First-principles data

We ran r²SCAN on monoclinic La2CuP2O [C2/m] and found that its E_form is -1.94 eV atom⁻¹.
We ran r²SCAN on trigonal La6MgGe2S14 [P3] and found that its E_form is -1.95 eV atom⁻¹.
We ran r²SCAN+U on CoP2O6 [C2/c] and found that its E_form is -2.23 eV atom⁻¹.
We ran r²SCAN on rhombohedral Ca2La3Sb3O14 [R-3m] and found that its E_form is -2.78 eV atom⁻¹.
We ran r²SCAN+U on monoclinic potassium tetrafluorocobaltate(II) (K2CoF4) [C2/m] and found that its E_form is -2.77 eV atom⁻¹.
When orthorhombic ScUS3 [Cmcm] is calculated with r²SCAN, the E_form is -2.10 eV atom⁻¹.
When M-neodymium niobate is calculated with r²SCAN, the E_form is -3.40 eV atom⁻¹.
We ran r²SCAN+U on rhombohedral NiIrF6 [R-3] and found that its E_form is -1.92 eV atom⁻¹.
We ran r²SCAN+rVV10 on Sb4SiTe7 [P-3m1] and found that its E_form is -0.07 eV atom⁻¹.
When tetragonal chromium tantalate (CrTaO4) [I41md] is calculated with r²SCAN+U, the E_form is -2.88 eV atom⁻¹.
We ran r²SCAN+U on Mn(HSO4)2 [P21/c] and found that its E_form is -1.55 eV atom⁻¹. When Mn(HSO4)2 (P21/c) is measured, the formation enthalpy is -458 kcal/mol, or -1.53 eV/atom (298 K, solution calorimetry).
When trigonal LiZrSe2 [P-3m1] is calculated with r²SCAN, the E_form is -1.55 eV atom⁻¹.
We ran r²SCAN on holmium titanate pyrochlore and found that its E_form is -3.67 eV atom⁻¹.
When In3AsS3 [Cm] is calculated with r²SCAN+rVV10, the E_form is -0.58 eV atom⁻¹.
When Ba4In2Te2Se5 [P4/mbm] is calculated with r²SCAN+rVV10, the E_form is -1.73 eV atom⁻¹.
We ran r²SCAN on cubic gadolinium phosphide (GdP) [Fm-3m] and found that its E_form is -1.79 eV atom⁻¹.
When monoclinic Al2TeSCl2 [Cm] is calculated with r²SCAN+rVV10, the E_form is -1.26 eV atom⁻¹.
We ran r²SCAN+U on Cs2NaCeCl6 [Fm-3m] and found that its E_form is -2.46 eV atom⁻¹. In experiments on it, the formation enthalpy is -2389 kJ/mol (ideal cryolite (elpasolite), cubic, single crystal, 298 K, solution calorimetry with thermochemical cycle).
We ran r²SCAN on TaO2 [I41/a] and found that its E_form is -2.85 eV atom⁻¹.
When monoclinic MnVF5 [C2/c] is calculated with r²SCAN+U, the E_form is -3.08 eV atom⁻¹.
We ran r²SCAN+rVV10 on MoO3 [Pc] and found that its E_form is -2.02 eV atom⁻¹. Measurements on MoO3 (phase not stated) find a formation enthalpy of -745.6 kJ/mol (298 K, nonstoichiometric compound).
When orthorhombic ordered Hg0.25Zn0.75Se [Pmn21] is calculated with r²SCAN+rVV10, the E_form is -0.67 eV atom⁻¹.
When orthorhombic GeTe2F12 [Pnnm] is calculated with r²SCAN+rVV10, the E_form is -2.40 eV atom⁻¹.
We ran r²SCAN on tetragonal Na4OBr2 [I4/mmm] and found that its E_form is -1.63 eV atom⁻¹.
We ran r²SCAN+rVV10 on Cu2ZnGeTe4 [I-42m] and found that its E_form is -0.20 eV atom⁻¹.
When orthorhombic K2YNb5O15 [Cmmm] is calculated with r²SCAN, the E_form is -2.98 eV atom⁻¹.
When tetragonal Sr3SnTe4 [P4/mmm] is calculated with r²SCAN+rVV10, the E_form is -1.58 eV atom⁻¹.
When monoclinic GdTa3O9 [C2/m] is calculated with r²SCAN, the E_form is -3.28 eV atom⁻¹.
When A-site-ordered perovskite ErCu3Fe4O12 is calculated with r²SCAN+U, the E_form is -1.62 eV atom⁻¹.
We ran r²SCAN on VS [P63/mmc] and found that its E_form is -1.32 eV atom⁻¹. Experiment gives VS (P63/mmc) a formation enthalpy of -188 kJ/mol (B8, 298 K).
We ran r²SCAN on NaCl-type neodymium nitride and found that its E_form is -1.59 eV atom⁻¹. Measurements on NdN (Fm-3m) find a formation enthalpy of -73 kcal/mol (NaCl type).
We ran r²SCAN+U on K2V3O8 fresnoite and found that its E_form is -2.46 eV atom⁻¹.